DFT results

* Ag2TeBr6 (C2/m, #12): r2SCAN+rVV10 ΔHf -0.41 eV per atom
* NiMn7Si12P (Cc, #9): r2SCAN meta-GGA ΔHf -0.24 eV per atom
* Zr2CI2 (P-3m1, #164): r2SCAN+rVV10 ΔHf -1.07 eV per atom
* Sn20Cu3K4 (R3, #146): DFT (PBEsol) ΔHf -0.04 eV per atom
* RbAsS2 (Cc): rev-vdW-DF2 ΔHf -0.68 eV per atom
* Ga4SeS3 (R3m, #160): r2SCAN+rVV10 ΔHf -0.74 eV per atom
* Tl3VO4 (thallium(I) orthovanadate) (P-3, #147): r2SCAN+rVV10 ΔHf -1.69 eV per atom
* Ba2BiVO6 (Cmc21): DFT (PBEsol) ΔHf -2.50 eV per atom
* Sc4RbSe5 (P-6m2, #187): r2SCAN+rVV10 ΔHf -1.85 eV per atom
* Y(NH2)3 (yttrium amide) (R-3, #148): r2SCAN+D3 ΔHf -0.68 eV per atom
* FeSeS (P21/c, #14): r2SCAN meta-GGA ΔHf -0.39 eV per atom
* CuKP2Se5 (P21/c, #14): r2SCAN+rVV10 ΔHf -0.44 eV per atom
* In4CdI2Br4 (P4/mnc, #128): r2SCAN+rVV10 ΔHf -0.72 eV per atom
* BeZn2H2F4 (C2, #5): r2SCAN meta-GGA ΔHf -1.98 eV per atom
* CsBiF6 (R-3): r2SCAN meta-GGA ΔHf -2.41 eV per atom
* TaLiOCl4 (C2/m, #12): r2SCAN+rVV10 ΔHf -2.07 eV per atom
* TiO(OH)2 (metatitanic acid) (Ima2, #46): r2SCAN+D4 ΔHf -2.16 eV per atom
* Y4PtTe3 (Pm-3m): r2SCAN meta-GGA ΔHf -1.37 eV per atom
* Pt4Tc3B5 (P-6m2, #187): r2SCAN meta-GGA ΔHf -0.32 eV per atom
* MoNa3O4Cl (P-43m, #215): r2SCAN meta-GGA ΔHf -2.10 eV per atom
* NaCsAs2 (C2221, #20): r2SCAN+rVV10 ΔHf -0.57 eV per atom
* Zn4Se2I3Br (Pmm2, #25): HSE06+D3 ΔHf -0.78 eV per atom
* PON (phosphorus oxynitride) (Pna21, #33): HSE06 hybrid DFT ΔHf -1.21 eV per atom [observed: PON (alloy, I-42d): formation enthalpy = -371.7 kJ/mol, or -1.284 eV/atom (298 K, high-temperature solution calorimetry in sodium molybdate melt)]
* Sn2Rh3Ge (P-62m, #189): r2SCAN meta-GGA ΔHf -0.45 eV per atom